DFT results

- Zn2InPN4 (#31): r2SCAN+rVV10 volume 11.4 Å³/atom
- Hg2CdSe3 (#9): r2SCANh volume 29.1 Å³/atom
- BaAlO(BO3) (#14): r2SCAN volume 12.9 Å³/atom
- La8MgAl7O24 (#221): r2SCAN volume 11.0 Å³/atom
- CsBSe3 (#14): r2SCAN+rVV10 volume 28.2 Å³/atom; vs experiment: volume = 28.56 Å³/atom (diffraction)
- InPb2Sb (#122): r2SCAN+rVV10 volume 38.4 Å³/atom
- C40 VSi2 (P6422): r2SCAN+rVV10 volume 12.4 Å³/atom; vs experiment: volume = 12.82 Å³/atom (diffraction)
- CaNiGe (#14): revTPSS volume 18.8 Å³/atom
- magnesium plumbide (#225): r2SCAN volume 26.4 Å³/atom; vs experiment: volume = 26.62 Å³/atom (diffraction)
- Bi24ZrSb7Te48 (#8): r2SCAN+rVV10 volume 35.2 Å³/atom
- CaLaCu3 (#63): r2SCAN volume 21.9 Å³/atom
- ThTaN3 (#62): HSE06 volume 13.4 Å³/atom